When InAgO (P4/mmm, No. 123) is calculated with DFT-PBE, the volume per atom is 18.1 A^3/atom.
When HfNb3S8 (I-42m, No. 121) is calculated with DFT-PBE, the volume per atom is 19.2 A^3/atom.
When lanthanum yttriate (Cm, No. 8) is calculated with PET-OMat-S (machine-learned potential), the volume per atom is 15.5 A^3/atom.
When TiNbRuAl (F-43m, No. 216) is calculated with MACE-MPA-0 (machine-learned potential), the volume per atom is 16.1 A^3/atom.
When rock-salt vanadium(III) nitride is calculated with DFT (r2SCAN), the volume per atom is 8.7 A^3/atom. Measurements on it find a volume of 8.82 Å³/atom (293 K, diffraction).
When carborundum (I212121, No. 24) is calculated with GFN1-xTB (tight binding), the volume per atom is 11.6 A^3/atom. Experiment gives SiC (24-layer polytype, R3m) a volume of 10.37 Å³/atom (diffraction).
We ran DFT-PBEsol on C2GeSi (R3m) and found that its volume per atom is 11.2 A^3/atom.
When KAg3Se2 (C2/m, No. 12) is calculated with DFT-PBE, the volume per atom is 24.9 A^3/atom. As measured, it has a volume of 23.98 Å³/atom (diffraction).